First-principles data

Compound, Space group, experiment, Theory, Result
cubic lead titanate, "Pm-3m, No. 221", "PbTiO3 (phase not stated): Poisson's ratio = 0.2 (approximate, ceramic with PbTiO3 main phase); PbTiO3 (P4mm): Debye temperature = 337 K (polycrystal, calorimetric, specific heat)", DFT-PBE, Poisson's ratio (Hill average) 0.276; longitudinal speed of sound in a polycrystal 6.043 km/s; transverse speed of sound in a polycrystal 3.361 km/s; elastic Debye temperature 480.3 K
trigonal titanium disulfide, "P-3m1, No. 164", -, DFT (LDA), lowest optical phonon at the zone centre (negative if imaginary) 195.0 cm⁻¹